Simulation summary

crystal, space group, system, method, remark, result, experimental value
cesium dibromoiodate(I), R-3m, -, AM05, -, V/N 38.6 Å^3/atom, -
RbTlCuAuI4, C2, +0.5% uniaxial strain along [100], r2SCAN+D3(BJ), -, V/N 37.8 Å^3/atom, -
Sc3Zn2Ga, P-3m1, -, LDA, -, V/N 17.2 Å^3/atom, -
MgLa3Y2, P4/mmm, -, r2SCAN, doubtful: it relaxed to a cell whose proportions differ from the given one's by over 8%, heat of formation -0.01 eV per atom, -
Sr2IrSnN2, Pmmm, -, MACE-MPA-0 (machine-learned potential), -, bulk modulus K 61 GPa, -
potassium aurate(III), Cmcm, -, PBEsol, -, V/N 19.2 Å^3/atom, KAuO2 (Pmmm): volume 15.75 Å³/atom (diffraction)
Au2CuAg2Sn, R3m, -, HSE06, doubtful: this method may have relaxed the cell to another structure than the given one, density of states within about 0.2 eV of the Fermi energy 0.300 states/eV per atom, -
titanium monoaluminide, Pm-3m, on the lattice of FeAl, HSEsol, without LO-TO splitting, highest phonon wavenumber at q = 0 (without LO–TO splitting) 510 cm-1, -